First-principles data

Y16CuZn7S32 (space group P-43m) by r²SCANh => ρ 3.74 g cm⁻³, energy relative to competing phases 72 meV atom⁻¹
NaLa$_2$Ag$_3$Te$_8$ (space group P4mm) by hybrid DFT (HSE06) => computed energy band gap 0.0 eV
ordered K$_{0.5}$Li$_{0.5}$F (space group P4/nmm) by r²SCAN+rVV10 => average volume per atom 13 Å^3/atom
AgHg$_2$InTe$_4$ (space group I-42m) by HSE06+D3 => magnetic moment per atom 0.0 Bohr magnetons per atom
Nd$_3$NS$_3$ (space group Pnma) by G₀W₀@r²SCAN (remark: 4f levels left out) => lowest direct r2SCAN+G0W0 bandgap 2.29 eV, difference between the direct and fundamental band gaps (G0W0 from r2SCAN) 0.00 eV
Li4GeO4 (space group Cmcm) by hybrid DFT (HSE06) => average volume per atom 10 Å^3/atom; vs lab value: volume = 9.60 Å³/atom (diffraction)
Bi17In6AsO36 (space group P1) by r²SCANh => formation energy -1.3 eV atom⁻¹
Pt$_2$Al (space group Pnma) by DFT (r2SCAN) => ρ 15.82 g cm⁻³, energy relative to competing phases -11 meV atom⁻¹, cohesion energy 5.89 eV atom⁻¹, D(E$_F$) 0.36 per eV per atom
ordered In$_{0.75}$Al$_{0.25}$P (space group I-42m) by hybrid DFT (HSE06) => computed energy band gap 2.0 eV; vs lab value: In0.75Al0.25P (alloy, P63mc): band gap = 2.05 eV (nanostructure, 300 K, cathodoluminescence)
Fe$_2$Co$_4$GaSi (space group P4/mmm) by DFT (r2SCAN) => average volume per atom 11 Å^3/atom
Na$_4$OBr$_2$ (space group I4/mmm) by DFT (r2SCAN) => r2SCAN-calculated ε$_{inf}$ 2.81
HfTi$_4$N$_4$ (space group I4/m) by DFT-PBEsol => computed energy band gap 0.0 eV
cubic zirconium(IV) nitride, zinc in an interstitial position (Zn$_{\mathrm{i}}$) by DFT (r2SCAN) => partial atomic volume of a single added Zn atom 31.9 Å³, Zn-induced change in net cell magnetic moment (one atom added) 0.00 μB
Ag$_2$ZnSiTe$_2$Se$_2$ (space group C2) by r²SCAN+rVV10 => average volume per atom 26 Å^3/atom
KNb3O8 (space group P21/m) by DFT (r2SCAN) => average volume per atom 15 Å^3/atom; vs lab value: KNb3O8 (Cmcm): volume = 14.91 Å³/atom (diffraction)
Sc$_2$ZrAg (space group Fm-3m) by DFT (r2SCAN) => ρ 5.55 g cm⁻³, energy relative to competing phases 203 meV atom⁻¹, cohesion energy 4.10 eV atom⁻¹, D(E$_F$) 0.52 per eV per atom
ZrTi$_2$O$_6$(21-31) (space group P-31m) by DFT (r2SCAN) => specific surface energy 1.1 J/m^2
Au2SnTeS2 (space group Imm2) by r²SCAN+rVV10 => average volume per atom 26 Å^3/atom
ZrIn$_3$ (space group I4/mmm) by DFT (r2SCAN) => ρ 8.12 g cm⁻³, energy relative to competing phases -4 meV atom⁻¹, cohesion energy 3.55 eV atom⁻¹, D(E$_F$) 0.28 per eV per atom
AgBi$_2$ (space group P31m) by r²SCAN+D4 => average volume per atom 27 Å^3/atom
KSnAs (space group P63mc) by an optimally tuned hybrid (PBE-based) => tuned short-range Hartree–Fock exchange fraction 27.0 %, spread of the Wannier function used for tuning 5.66 Å²
Lu$_3$Pd$_2$Ga$_9$ (space group Immm) by DFT (r2SCAN) => bulk modulus 103 GPa
SrV$_4$O$_9$ (space group P4/n) by HSE06 (on a learned potential's structures, which DFT didn't relax again where its forces were small, with any size correction from that potential's own relaxations, and in HSE06's lattice) => copper interstitial migration energy along the most favorable pathway (HSE06) 0.651 eV
Fe$_7$Au(310) (space group Im-3m) by DFT (r2SCAN) => specific surface energy 2.1 J/m^2